Computed values

cadmium lead arsenide (CdPbAs2) (Amm2) was studied in GGA-PBEsol, where its density of states within about 0.4 eV of the Fermi level equals 0.262 states/eV per atom.

Within mTASK, intermetallic HfFe2Pd9 (P4/mmm) is found to have a density of states within about 0.4 eV of the Fermi level of 0.469 states/eV per atom, a spin polarisation near the Fermi level of -19.68 % and a largest spin moment on one atom of 3.780 μB.

Within HSEsol, FeNi7B4 (Cmm2) is found to have a density of states within about 0.4 eV of the Fermi level of 0.337 states/eV per atom, a spin polarisation near the Fermi level of -20.34 % and a largest spin moment on one atom of 3.004 μB.

Within r2SCAN meta-GGA, Zr2TeSe (P-1) is found to have a density of states within about 0.4 eV of the Fermi level of 0.505 states/eV per atom and an energy relative to the Pmc21 order of -1.024 meV/atom.

Within GGA-PBEsol, perovskite lutetium nickelate (Pnma) (shear strain of +4.5% between the [010] and [100] directions) is found to have a density of states within about 0.4 eV of the Fermi level of 0.307 states/eV per atom, a spin polarisation near the Fermi level of 2.50 %, a largest spin moment on one atom of 0.636 μB, an energy relative to the unstrained cell of 6.791 meV/atom and a shear stress of 4.810 GPa. When LuNiO3 (Pnma) is measured, the ordered moment is 1.4 μB (for Ni, the larger of two Ni sites' moments, at 2 K, by neutron diffraction, on a powder).

intermetallic ZrMn2Pd9 (P4/mmm) (-1.2% uniaxial strain parallel to [100]) was studied in OFR2, where its density of states within about 0.4 eV of the Fermi level equals 0.704 states/eV per atom, its spin polarisation near the Fermi level equals 5.16 % and its largest spin moment on one atom equals 3.946 μB.

Within HSE06 hybrid DFT, intermetallic Ti3NbMn4 (Fmmm) is found to have a density of states within about 0.4 eV of the Fermi level of 0.910 states/eV per atom.

Within OFR2, niobium palladium silicide (Nb3Pd4Si4) (Immm) is found to have a density of states within about 0.4 eV of the Fermi level of 0.571 states/eV per atom.

zeta phase FeZn13 (-1.2% (001) biaxial strain) was studied in GGA-PBEsol, where its density of states within about 0.4 eV of the Fermi level equals 0.288 states/eV per atom and its mean in-plane stress, positive in tension equals -2.366 GPa.

Within rev-vdW-DF2, tantalum nickel telluride (TaNiTe5) (Cmcm) (remark: doubtful) is found to have a density of states within about 0.4 eV of the Fermi level of 0.339 states/eV per atom.

Within GGA-PBEsol, intermetallic Hf2MnPt9 (P4/mmm) (spin-paired calculation) is found to have a density of states within about 0.4 eV of the Fermi level of 1.060 states/eV per atom and an energy relative to the ferromagnetic start of 1977 meV per Mn atom.

Within r2SCAN meta-GGA, MoRuIrO6 (P-3m1) (P-3m1 order with 0% unlike pairs) is found to have a density of states within about 0.4 eV of the Fermi level of 0.262 states/eV per atom, a spin polarisation near the Fermi level of -6.61 %, a largest spin moment on one atom of 1.781 μB and an energy relative to the P3m1 order of -1.806 meV/atom.